Calculated properties

When ordered Ge0.1Si0.9 (space group I-4m2) (uniaxially strained by -1.6% along [100]) is calculated with PBEsol, the calculated smallest direct gap is 0.312 eV.

When 1T''-niobium ditelluride (+0.8% biaxial strain parallel to (001)) is calculated with optB86b-vdW, the calculated band gap is 0.0 eV. When unstrained NbTe2 (C2/m) is measured, the band gap is 0 eV (a metal, no gap).

When In2GaAs3 (space group I-4m2) is calculated with PBE+D3, the volume is 27 Å³/atom.

When MgNa2SnSe4 (space group C2/m) is calculated with PBEsol (remark: doubtful: it includes the strain energy of another functional's geometry), the energy of formation is -0.9 eV/atom.

When Hf3TaNb2C6 (space group P-3m1) is calculated with PET-MAD-S 1.6 (machine-learned potential), the energy of formation is -0.9 eV/atom.

When TiF2Cl2 (space group Cmmm) (+1% biaxial strain in the (010) plane) is calculated with r2SCAN (remark: doubtful), the hole mass (harmonic mean over directions) is 1.531 m_e.

When 3C-silicon carbide (+0.5% biaxial strain parallel to (001)) is calculated with PBEsol+D3, the calculated smallest direct gap is 4.432 eV. Experiment gives unstrained SiC (3C, F-43m) a smallest direct gap of 6.0 eV (298 K).

We ran SCAN on ordered Zr0.25Ti0.75Si (space group Pm) and found that its density of states within about 0.2 eV of the Fermi level is 0.283 states/eV per atom.

We ran PBE on Ga2AlN2Sb (space group P3m1) and found that its density of states within about 0.2 eV of the Fermi level is 0.191 states/eV per atom, its elastic constant C11 is 181.6 GPa, its elastic constant C12 is 86.25 GPa, its elastic constant C13 is 1.93 GPa, its elastic constant C33 is 17.45 GPa and its elastic constant C44 is -5.08 GPa.

We ran MACE-MPA-0 (machine-learned potential) on Zn6SeTe5 (space group P3m1) and found that its lowest optical phonon at the zone centre (negative if imaginary) is 25.80 cm⁻¹.

We ran PBEsol on ordered Hg0.25Zn0.75S0.5Te0.5 (space group P3m1) (-1.5% biaxial strain parallel to (0001)) and found that its strain normal to the (0001) plane is 0.966 %.

When ordered AlP0.5As0.5 (space group P3m1) is calculated with SevenNet-0 (machine-learned potential), the volume is 22 Å³/atom.

We ran PBE+U on Rb3VTi7O17 (space group Cm) and found that its net moment is 0.1 μB/atom.

We ran rev-vdW-DF2 on ordered Ta1.5Nb1.5CP2 (space group P-3m1) (lattice fixed to that of Ta3Nb3C2As4) and found that its density of states within about 0.4 eV of the Fermi level is 0.758 states/eV per atom.

We ran PBEsol+SOC on hexagonal rhenium diboride (space group P6_3/mmc) (uniaxially strained by -1% along [1-100]) and found that its density of states within about 0.2 eV of the Fermi level is 0.221 states/eV per atom.

We ran PBE on Ti4Mo2CN (space group P-3m1) (at 8 GPa) and found that its change in volume is -3.902 %.

When CsLiH4SO5 (space group Cm) (+1.5% biaxial strain parallel to (001)) is calculated with PBE (remark: doubtful), the hole mass (harmonic mean over directions) is 3.333 m_e.

We ran PBE on WSiC2 (space group P3m1) and found that its lowest optical phonon at the zone centre (negative if imaginary) is 153.9 cm⁻¹.

When Al6P5As (space group Pm) is calculated with PBEsol, the energy of formation is -0.5 eV/atom.

We ran r2SCAN on anatase titanium dioxide (space group I4_1/amd) (+2% biaxial strain parallel to (001)) and found that its energy relative to the unstrained cell is 8.859 meV/atom and its mean in-plane stress, positive in tension is 6.415 GPa.

When alpha-quartz silica is calculated with PW91, the calculated band gap is 5.8 eV. Experimentally, it has a band gap of 8.9 eV (hexagonal, direct).

When AuAl (space group Cmmm) is calculated with r2SCAN, the lattice constant a is 4.464 Å, the lattice constant b is 5.407 Å, the lattice constant c is 2.811 Å, the density is 10.96 g/cm³, the mean distance to the nearest neighbour is 2.638 Å and the shortest distance from Au to another atom is 2.638 Å. In experiments on AuAl (monoclinic B31, P21/m), the density is 10.7 g/cm³.

We ran PBEsol on ordered Hf0.5Ti0.5N (space group Pmmn) (+3% biaxial strain parallel to (001)) and found that its volume is 11 Å³/atom.

We ran PBEsol on HfTiO4 (space group C2/m) (-1.2% biaxial strain in the (001) plane) and found that its calculated band gap is 2.8 eV. Experimentally, HfTiO4 (orthorhombic, Pbcn) has an optical gap of 3.42 eV (film, as deposited, indirect allowed transition, XPS Hf:Ti 0.48:0.52, optical absorption).

We ran LDA on IrMn3N (space group Pm-3m) (remark: doubtful) and found that its density of states within about 0.2 eV of the Fermi level is 1.265 states/eV per atom.

We ran GW (G0W0@PBE) on strontium lanthanum gallate (space group I4mm) (uniaxially strained by +2% along [110]) and found that its calculated smallest direct gap is 5.448 eV.

When GaAl7N8 (space group P3m1) is calculated with PBEsol, the lattice constant a is 3.122 Å, the lattice constant c is 20.05 Å, the density is 3.638 g/cm³ and the mean distance to the nearest neighbour is 1.897 Å.

When SnSeS (space group P1) (+1% (001) biaxial strain, out-of-plane dimension fixed) is calculated with PBE+D3(BJ), the mean electron mass is 0.32 m_e.

We ran PBE on PdCo (space group R-3m) (remark: not the ground state) and found that its energy of formation is 0.1 eV/atom.

When ordered HgS0.5Se0.5 (space group Cm) is calculated with PET-OMAD-S (machine-learned potential), the lowest optical phonon at the zone centre (negative if imaginary) is 16.54 cm⁻¹.

When 2H-gallium arsenide (-2.25% [11-20] uniaxial strain, lateral dimensions fixed) is calculated with revPBE, the lowest optical phonon at the zone centre (negative if imaginary) is 53.35 cm⁻¹.

When ordered AlP0.25As0.75 (space group Amm2) (+1.5% biaxial strain parallel to (001)) is calculated with HSE06, the calculated band gap is 2.0 eV.